When a (011)-oriented surface of strontium titanium oxide SrTiO<sub>3</sub> in Imma, No. 74 (top layer O, then Ti, from the bulk band edges) is calculated with r2SCAN meta-GGA, the ionization potential (IP) is 7.5 eV. As measured, SrTiO3 (cubic perovskite, Pm-3m) has an ionisation energy of 7.5 eV ((001) face, photoelectron spectroscopy). We ran r2SCAN+rVV10 on the α-CsCl(321) surface (top layer a half-occupied layer of CsCl, then CsCl, from the bulk band edges) and found that its ionization potential (IP) is 6.0 eV. Measurements on CsCl (Pm-3m) find an ionisation energy of 7.71 eV (photoelectric threshold).